DFT results

Task: estimate the an optimally tuned hybrid (PBE-based) result for tetragonal magnesium thiogallate (space group I-4).
Answer: tuned SR EXX fraction 32.0 % and spread of the WF selected for tuning 1.93 Å²

Q: What does HSE06 give for triclinic CuCrF6 (space group P-1)?
A: The theoretical minimum vertical gap between the valence and conduction bands is 3.08 eV and the volumetric mass density is 3.71 g cm⁻³.

Task: estimate the r2SCAN, of the electrons alone, at long wavelengths result for rhombohedral LiSbS2 (space group R-3m).
Answer: refractive index 3.165 and birefringence Δn 0.786

Task: estimate the HSE06 result for monoclinic KSi2P3 (space group C2/c).
Answer: theoretical bandgap energy 1.67 eV

Q: What does r2SCAN+rVV10 give for orthorhombic Tl2AsF5 (space group Fmm2)?
A: The theoretical minimum vertical gap between the valence and conduction bands is 3.82 eV.

Q: What does r²SCAN give for vaterite calcium carbonate (Ama2 model)?
A: The atomic volume is 12.2 Å^3/atom.
In experiments on it, the volume is 12.22 Å³/atom (diffraction).

Task: estimate the r2SCAN+rVV10 result for orthorhombic Ga(NH2)F2 (space group Cmcm).
Answer: volumetric mass density 3.71 g cm⁻³, decomposition energy ΔEd (compound minus competing phases) 5 meV/atom and cohesive energy Ec 4.00 eV atom⁻¹

Task: estimate the HSE06+D3 result for HgAs2O6 (space group P-31m).
Answer: net spin moment 0.00 μB per atom